## rock-salt NaCl (Fm-3m), -1% uniaxial strain along [001]
DFT-LDA results
remark: doubtful; without LO-TO splitting
highest-frequency Γ mode without LO–TO splitting: 214 1/cm
measured: NaCl (Fm-3m): highest zone-centre phonon = 164 cm⁻¹ (film, far-infrared transmission)

## trigonal In2GaAsSb2 (P3m1)
optB88-vdW results
remark: without LO-TO splitting
highest-frequency Γ mode without LO–TO splitting: 206 1/cm

## MoSe2, sheet
GGA-PBEsol results
remark: without LO-TO splitting
highest-frequency Γ mode without LO–TO splitting: 298 1/cm

## PbCaTi2O6 (I-42m)
GGA-PBEsol results
remark: without LO-TO splitting
highest-frequency Γ mode without LO–TO splitting: 797 1/cm

## orthorhombic SrPbAsI (Pmm2)
PBE+D3 results
remark: without LO-TO splitting
highest-frequency Γ mode without LO–TO splitting: 178 1/cm

## YTe2I2, sheet
PET-OMat-S (machine-learned potential) results
remark: without LO-TO splitting
highest-frequency Γ mode without LO–TO splitting: 215 1/cm

## cubic TiAgAl2 (Fm-3m)
PET-OMat-S (machine-learned potential) results
remark: without LO-TO splitting
highest-frequency Γ mode without LO–TO splitting: 284 1/cm

## D03 Fe3Ga
r²SCAN results
remark: without LO-TO splitting
highest-frequency Γ mode without LO–TO splitting: 288 1/cm

## half-Heusler MgNiBi, external pressure of 1 GPa
DFT-LDA results
remark: without LO-TO splitting
highest-frequency Γ mode without LO–TO splitting: 233 1/cm

## tetragonal CaH2 (P4_2/mnm), external pressure of 16 GPa
GGA-PBEsol results
remark: without LO-TO splitting
highest-frequency Γ mode without LO–TO splitting: 1585 1/cm

## SiCO4 (P2), +1.5% biaxial strain in the (001) plane
SevenNet-0 (machine-learned potential) results
remark: without LO-TO splitting
highest-frequency Γ mode without LO–TO splitting: 1218 1/cm

## monoclinic Mg2CdCaTe4 (Cm)
GGA-PBEsol results
remark: without LO-TO splitting
highest-frequency Γ mode without LO–TO splitting: 258 1/cm